BaCd2Ge2 (I4/mmm): calculated and measured properties

Volume. Experiment gives 25.03 Å³/atom (298 K, diffraction). Calculations give 25.7 Å³/atom with MACE-MPA-0 (machine-learned potential), 25.13 Å³/atom with r²SCAN, 24.28 Å³/atom with PBEsol, 24.65 Å³/atom with r²SCAN+rVV10, 26.67 Å³/atom with BEEF-vdW and 24.3 Å³/atom with WC.

Lattice constant a. Experiment gives 4.678 Å (298 K, diffraction). Calculations give 4.647 Å with PBEsol.

Lattice constant c. Measurements give 11.44 Å (298 K, diffraction). Calculations give 11.24 Å with PBEsol.